{"formula": "δ′-Ti2N", "lab value": "Ti2N (P42/mnm): formation enthalpy -1.373 eV/atom (handbook value quoted as experimental)", "xc": "r2SCAN", "formation energy from the elements [eV per atom]": -1.45}
{"formula": "orthorhombic LiTlSnO4", "sg": "#26", "xc": "HSE06", "theoretical bandgap [eV]": 2.41}